Calculations on MgGa2HfO6 (No. 146) with HSE06 hybrid DFT yield a lowest optical phonon at the zone centre (negative if imaginary) of 144.5 cm⁻¹.

With DFT (PBEsol), we obtain for NiIr2 (No. 164) (at the lattice parameters of RuIr2) a density of states within about 0.2 eV of the Fermi level of 1.397 states/eV per atom, a mean Fermi velocity of 3.655 10⁵ m/s, a spin polarisation near the Fermi level of -20.27 % and a largest spin moment on one atom of 0.372 μB.

Calculations on WMoS4 (No. 187) with rVV10 (remark: without LO-TO splitting) yield a highest zone-center phonon frequency of 444 cm⁻¹.

With DFT (PBEsol), we obtain for Zr4C3N (No. 221) a resistivity at 300 K of 16.9 μΩ cm.

Calculations on Nb2CSb MAX phase with HSE06 hybrid DFT yield a lowest optical phonon at the zone centre (negative if imaginary) of 92.03 cm⁻¹.

Calculations on La2AgSn3 (Cm) with SG4 yield a formation energy of -0.72 eV per atom.

Calculations on SrSiN2 (No. 122) with MS0 yield a volume of 13.2 Å³ per atom. When SrSiN2 (P21/c) is measured, the volume is 13.81 Å³/atom (diffraction).

With HISS, we obtain for Rb2MnI4 (I4/mmm) a theoretical band gap of 4.10 eV.

With HISS, we obtain for hcp Al (No. 194) (-0.8% [0001] uniaxial strain) a volume of 16.1 Å³ per atom. As measured, unstrained Al (Fm-3m) has a volume of 16.60 Å³/atom (diffraction).

With HSE06 hybrid DFT, we obtain for alpha-cristobalite GeO2 (-1% isotropic strain within the (100) plane) a theoretical smallest direct gap of 5.463 eV. Measurements on unstrained GeO2 (rutile, P42/mnm) find an optical gap of 5.35 eV (direct-allowed transition).

Calculations on Ba2RuTlO6 (No. 225) (at the lattice parameters of Ba2RuAlO6) with r2SCAN meta-GGA yield a largest spin moment on one atom of 1.675 μB.

With RPA@r²SCAN, we obtain for CaSc2ZrO6 (R-3) (remark: doubtful: it includes the strain energy of another functional's geometry) a formation energy of -3.60 eV per atom.

With HSE06 hybrid DFT, we obtain for ScAlWO6 (No. 163) (remark: without LO-TO splitting) a highest zone-center phonon frequency of 850 cm⁻¹.

With HSE06 hybrid DFT, we obtain for CuSnTe2 (R-3m) (remark: doubtful: it includes the strain energy of another functional's geometry) a formation energy of -0.16 eV per atom.

With r2SCAN meta-GGA, we obtain for Ag2GaAl2 (No. 164) a volume of 18.0 Å³ per atom.

With PET-OMAD-S (machine-learned potential), we obtain for KNa3C4N4 (Fmm2) (remark: doubtful: the cell and its end members may not have kept one structure) an energy of mixing from NaCN and KCN in the Pmmn structure of 6.683 meV/atom.

Calculations on Ba2CdH6 (No. 225) with DFT (PBEsol) (remark: without LO-TO splitting) yield a highest zone-center phonon frequency of 1189 cm⁻¹.

With r2SCAN meta-GGA, we obtain for BaPb3Te4 (No. 65) a formation energy of -0.89 eV per atom.

Calculations on IrSF (No. 156) with optPBE-vdW yield a volume of 16.2 Å³ per atom.

With TPSS, we obtain for cubic perovskite BaMoO3 (+3.6% isotropic strain within the (001) plane) a density of states within about 0.2 eV of the Fermi level of 0.437 states/eV per atom, an energy relative to the unstrained cell of 33.36 meV/atom and a mean in-plane stress, positive in tension of 10.99 GPa.

With DFT (PBEsol), we obtain for BeCu2SiS4 (No. 121) (+3% isotropic strain within the (100) plane) an energy relative to the unstrained cell of 10.64 meV/atom and a mean in-plane stress, positive in tension of 3.410 GPa.

With BEEF-vdW, we obtain for YPt2Pd (Cmmm) a volume of 17.9 Å³ per atom.

Calculations on InSbS3 (Cmc21) with TASK yield a mean electron effective mass of 0.46 electron masses.

With MACE-MPA-0 (machine-learned potential), we obtain for In6As5N (No. 157) a volume of 26.7 Å³ per atom.